Calculated properties

formula  symmetry  case  theory  result  experiment
Zn2HfSnO6  R3, no. 146  1 + 1 superlattice  HSE06  electron effective mass 0.32 electron masses  -
SrMg2SnGe  P4/mmm, no. 123  2 + 2 superlattice  PET-OMat-S (machine-learned potential)  shear modulus (Hill average) 21.86 GPa; Young's modulus (Hill average) 55.43 GPa; Poisson's ratio (Hill average) 0.268; longitudinal speed of sound in a polycrystal 4.075 km/s; transverse speed of sound in a polycrystal 2.295 km/s; elastic Debye temperature 255.9 K  -
Ge  P43212  -  Tersoff (force field)  volume 21.8 Å³ per atom  volume = 20.45 Å³/atom (diffraction)
SnSiO4  I-4m2, no. 119  -  LAK  formation energy -2.21 eV per atom  -
Sc4Mn4Si3Ge  Pm, no. 6  -  r²SCAN  magnetic moment 1.13 μB per atom  -
Cu2InGaO4  R-3m  1 + 1 superlattice  r²SCAN  formation energy -1.36 eV per atom  -
W2SiGe3  Amm2, no. 38  -  HSE06  bulk modulus 210 GPa  -
Ta4ReWMnCr  Pm, no. 6  2 + 2 superlattice  PET-OMat-S (machine-learned potential)  volume 15.7 Å³ per atom  -